| crystal | symmetry | case | functional | result | observed |
|---|---|---|---|---|---|
| rhombohedral Ac3NS3 | R3c, #161 | - | r2SCAN | mass per unit volume 6.99 g cm⁻³; energy above the lowest-energy combination of other phases 49 meV per atom; atomisation energy per atom 5.70 eV per atom | - |
| orthorhombic RbGd2F7 | Aem2, #39 | - | PBE | mass per unit volume 5.86 g cm⁻³; energy above the lowest-energy combination of other phases 89 meV per atom; atomisation energy per atom 5.36 eV per atom | - |
| Cu2Pd5O8 | Immm | - | r2SCAN | net magnetization 0.1 μB/atom | - |
| tetragonal RbK5O3 | P4/nmm, #129 | - | PBEsol | calculated E_g^dir 1.86 eV | - |
| monoclinic Co5O8H2 | P2/m, #10 | - | r2SCAN+U | E_f -1.2 eV per atom | - |
| tetragonal SrCuGe3 | I4mm, #107 | - | r2SCAN | volume 20 A^3/atom | - |
| monoclinic Ir2B3 | C2/m, #12 | - | r2SCAN | E_f -0.1 eV per atom | - |
| orthorhombic Ti2Sb | Cmce, #64 | - | PBE | net magnetization 0.0 μB/atom | - |
| tetragonal Mn10Ir16P3 | I4/mmm, #139 | - | r2SCAN | volume 14 A^3/atom | - |
| monoclinic Rb6V11O28 | Pm, #6 | - | r2SCAN+U | volume 15 A^3/atom | - |
| monoclinic Ba2GeSe4 | P2_1/m, #11 | - | r2SCAN | E_f -1.6 eV per atom | - |
| orthorhombic CuSO4 | Cmcm, #63 | - | r2SCAN | volume 11 A^3/atom | CuSO4 (Pnma): volume 11.27 Å³/atom (100 K, diffraction) |
| monoclinic ordered CsAgLaBr0.5Cl4.5 | C2, #5 | - | r2SCAN+rVV10 | E_f -2.1 eV per atom | - |
| FeAl3O6 | Pna21 | - | r2SCAN+U | mass per unit volume 4.10 g cm⁻³; energy above the lowest-energy combination of other phases 28 meV per atom | - |
| Ba2CuPdO4 | P21/m | species: H2O | r2SCAN+rVV10 | energy liberated on incorporation of H2O 1.37 eV per molecule; gravimetric H2O uptake in the first step 3.5 % | - |
| CdF2 | P42/mnm | - | r2SCAN | net magnetization 0.0 μB/atom | - |
| B12O17Cl2 | C2 | - | r2SCAN+rVV10 | mass per unit volume 2.29 g cm⁻³; atomisation energy per atom 6.51 eV per atom | - |
| hexagonal CrRh | P6_3/mmc, #194 | - | r2SCAN | net magnetization 0.0 μB/atom | - |
| tetragonal CsN3 | I4/mcm, #140 | - | HSE06 | E_f -0.1 eV per atom | formation enthalpy -9.92 kJ/mol |
| monoclinic Mn3F8 | C2/m, #12 | - | r2SCAN+U | calculated E_gap 1.1 eV | - |
| cubic Cs3As | Fm-3m, #225 | - | HSE06 | calculated E_gap 1.5 eV | - |
| orthorhombic Fe3O4 | Imma, #74 | - | r2SCANh | maximum magnetic moment on an individual atom 3.77 μ_B; saturation magnetic polarisation J_s 0.08 T; energetic preference for ferromagnetism over the lowest-lying alternative ordering -153 meV per magnetic atom | Fe3O4 (Fd-3m): ordered moment 4 μB (powder, for Fe, 298 K, A (tetrahedral) site, room temperature uncertain); Fe3O4 (inverse spinel, Fd-3m): saturation magnetisation 0.603 T (saturation) |
| tetragonal Ba2IBrF2 | P4/nmm, #129 | - | r2SCAN | mass per unit volume 5.21 g cm⁻³; energy above the lowest-energy combination of other phases 10 meV per atom; atomisation energy per atom 4.71 eV per atom | - |
| AcPtH5 | P21 | - | r2SCAN | volume 12 A^3/atom | - |